{"formula": "Rb2Mg2SbBi", "sg": "P4mm", "xc": "PBE", "remark": "doubtful", "ε(0)": 14.6}
{"formula": "calcite-type GaBO3", "sg": "R-3c", "xc": "PBEsol", "ε(0)": 10.6}
{"formula": "GeO2", "sg": "P6222", "case": "on the lattice of TiO2", "expt.": "unstrained GeO2 (P42/mnm): static permittivity 14.5 (single crystal, in the basal plane, infrared reflectance)", "xc": "r2SCAN", "ε(0)": 6.4}
{"formula": "Mg2ZnO3 (magnesium zinc oxide)", "sg": "I4/mmm", "case": "strained +3% in shear between [001] and [110]", "xc": "PBEsol", "ε(0)": 13.8}
{"formula": "AlN (aluminum nitride)", "case": "ε_[1-100] = -0.5%, uniaxial", "expt.": "unstrained AlN (wurtzite, P63mc): static permittivity 8.8", "xc": "PBEsol", "ε(0)": 8.6}
{"formula": "BaMg2PAs", "sg": "P4mm", "xc": "PBE", "remark": "doubtful", "ε(0)": 14.2}
{"formula": "cubic Cs2AgSbBr6", "xc": "PBEsol", "ε(0)": 14.8}
{"formula": "Zn2SSe", "sg": "P-4m2", "case": "-1.2% uniaxial strain along [001]", "xc": "PBE", "ε(0)": 10.0}